Calculated properties

Within HSE06, half-Heusler TiIrAs in No. 216 (at 2 gigapascals) is found to have a minimum optical phonon frequency ω<sub>min</sub> at the Γ point (imaginary modes negative) of 215.7 1/cm.
Within LAK, tetragonal LaAs<sub>2</sub>O<sub>4</sub>I in No. 123 is found to have a DOS near E<sub>F</sub> (about ±0.2 eV) of 0.057 states/eV per atom.
AuRhIn2 in P4/mmm was studied in PBEsol (remark: without LO-TO splitting), where its maximum zone-center phonon frequency (no LO-TO splitting) equals 170 1/cm.
orthorhombic Ag<sub>2</sub>GeS<sub>2</sub>Te in No. 44 was studied in SG4 (remark: doubtful: the gap is so narrow that the bands may be crossed or inverted), where its computed band gap equals 0.03 eV.
Within HSE06, rhombohedral Hg<sub>5</sub>S<sub>4</sub>Se in No. 160 is found to have an atomic volume of 26.6 Å3/atom.
orthorhombic Ga<sub>2</sub>AsSb in No. 25 was studied in PBEsol, where its atomic volume equals 25.5 Å3/atom.
Within PBEsol, orthorhombic NbZr<sub>3</sub> in No. 25 is found to have an electron-phonon coupling strength λ of 1.006 and a conduction-electron mean free path at 300 K of 2.231 nm.
orthorhombic BaO<sub>2</sub> in No. 63 was studied in PET-OMat-S (machine-learned potential) (remark: doubtful: it relaxed to a cell whose proportions differ from the given one's by over 8%), where its atomic volume equals 21.8 Å3/atom. Measurements on BaO2 (I4/mmm) find a volume of 16.52 Å³/atom (diffraction).
Within HSE06, orthorhombic Zn<sub>2</sub>GeO<sub>4</sub> in No. 65 is found to have a computed band gap of 2.93 eV. When Zn2GeO4 (willemite, R-3) is measured, the band gap is 4.6 eV.
monoclinic AgPbCl<sub>3</sub> in No. 6 was studied in PBEsol (remark: doubtful), where its direction-averaged hole mass m<sub>h</sub> (harmonic mean) equals 1.173 m_0.
defect chalcopyrite MnGa<sub>2</sub>S<sub>4</sub> ((001) plane strained biaxially by +3%, remaining dimensions unchanged) was studied in HSE06, where its average nearest-neighbor distance equals 2.327 angstrom, its distance from gallium to the closest atom in its first coordination shell equals 2.297 angstrom and its maximum first-shell Ga–neighbour separation r<sub>max</sub> equals 2.312 angstrom.
Within r2SCAN+D3(BJ), tetragonal SNF in No. 114 (at 2 gigapascals) is found to have a minimum optical phonon frequency ω<sub>min</sub> at the Γ point (imaginary modes negative) of 66.67 1/cm.